Tl2As2TiS6 [P-3]
functional: GGA-PBE
reciprocal of the direction-averaged inverse hole effective mass: 0.513 m_0
shear modulus (VRH average): 14.00 GPa
Young's modulus (Voigt–Reuss–Hill average): 35.74 GPa
elastic constant C11: 69.17 GPa
elastic constant C12: 27.18 GPa

h-BN [P63/mmc], -1% uniaxial strain along [11-20]
functional: GFN1-xTB (tight binding)
average volume per atom: 9.1 Å³/atom
expt.: unstrained BN (P63/mmc): volume = 9.04 Å³/atom (diffraction)